Ti3WN6 (space group Fdd2) by r2SCAN → net magnetization 0.0 μB/atom
Zr$_2$Ag$_2$Al(301) (space group P4/mbm) by r2SCAN → surface energy 1.5 J m⁻²
Ca$_2$Ni$_9$Zn$_8$ (space group R$\bar{3}$m) by r2SCAN → bulk modulus 123 GPa
Ta$_3$Te$_2$ (space group P4/nmm) by r²SCAN+rVV10 → volume per atom 22 Å^3/atom
TbCoP(11$\bar{2}$4) (space group P6$_3$/mmc), spin polarisation off by r2SCAN → vacuum work function 3.6 eV
scheelite lutetium orthovanadate by HSE06 → theoretical E$_{gap}$ 4.2 eV [experiment: LuVO4 (I41/amd): band gap 3.8 eV (single crystal)]
Pt8Te (space group P-3m1) by r²SCAN+rVV10 → net magnetization 0.0 μB/atom
LiAgRe$_2$O$_8$(103) (space group I$\bar{4}$) by r2SCAN (remark: perhaps lowered by a distortion) → surface energy 0.2 J m⁻²
zinc tin phosphide (space group Pmc2$_1$) by r2SCAN → r2SCAN electronic dielectric constant 10.18 [experiment: ZnSnP2 (sphalerite, F-43m): electronic permittivity 8.3]
Fe$_5$AsTe$_3$ (space group P4mm) by r2SCAN → net magnetization 0.0 μB/atom
Cs4BaCl6 (space group R-3c) by r2SCAN → shear modulus G 6 GPa, tensile modulus 17 GPa
TlIn$_{18}$Sb$_5$S$_{36}$(102) (space group Pm) by r2SCAN (remark: perhaps lowered by a distortion) → surface energy 0.2 J m⁻²
CsW$_2$O$_6$F (space group C2) by r²SCAN+rVV10 → formation energy from the elements -2.5 eV atom⁻¹
BiSb$_3$Te$_6$ (space group R3m) by HSE06 → theoretical E$_{gap}$ 0.6 eV [experiment: BiSb3Te6 (alloy, R-3m): band gap 0.17 eV (FTIR absorption edge)]
Nb2CSe2 (space group P-3m1) by r²SCAN+rVV10 → net magnetization 0.0 μB/atom
Ba$_{16}$HgPt$_7$O$_{24}$ (space group Amm2) by HSE06 → formation energy from the elements -2.0 eV atom⁻¹
RbYPt$_4$ (space group R$\bar{3}$m) by PBEsol → formation energy from the elements -0.6 eV atom⁻¹
YIn2(BO3)3 (space group C2/c), neutral O vacancy by HSE06 → change in total cell magnetization due to one vacancy 0.00 μ_B
Nd$_2$Ni$_2$Sn (space group Immm) by PBEsol → shear modulus G 26 GPa, tensile modulus 70 GPa
MgCo2O4 (space group Fd-3m) by r²SCAN+U → density ρ 5.18 g/cc, formation energy ΔE$_{cp}$ relative to the most competing phases -17 meV/atom
CsNb$_3$O$_8$ (space group Pmmn) by HSE06 → formation energy from the elements -2.7 eV atom⁻¹
ZrTaRu$_2$ (space group Fm$\bar{3}$m) by r2SCAN (remark: the magnetic order is undecided) → net magnetization 0.1 μB/atom
Na3Al13Te20 (space group R3) by r²SCAN+rVV10 → formation energy from the elements -0.6 eV atom⁻¹
CaNiGa (space group P63/mmc) by r2SCAN → volume per atom 20 Å^3/atom